When SbTeBr [Pnma] is calculated with r²SCAN+rVV10, the volume is 33 Å³ per atom.
When Ga2Ni3As [P-6m2, no. 187] is calculated with r2SCAN meta-GGA, the energy of formation is -0.3 eV per atom.
We ran r²SCAN+U on CrZn2O4 [Fd-3m, no. 227] and found that its shear modulus is 67 GPa and its Young's modulus is 180 GPa.
We ran r²SCAN+rVV10 on the (310) surface of NaCdInBi2 [P2/m] and found that its surface energy is 0.4 J/m².
We ran r2SCAN meta-GGA on FeYO3 [R3m, no. 160] and found that its net moment is 0.0 μB per atom.
When Mn4ZnS5 [I-4m2, no. 119] is calculated with r2SCAN meta-GGA, the volume is 21 Å³ per atom.
When Hf2GeO2 [P-1, no. 2] is calculated with r2SCAN meta-GGA, the volume is 15 Å³ per atom.
When Ge [P43212, no. 96] is calculated with HSEsol, the volume is 20 Å³ per atom. In the lab, it shows a volume of 20.45 Å³/atom (diffraction).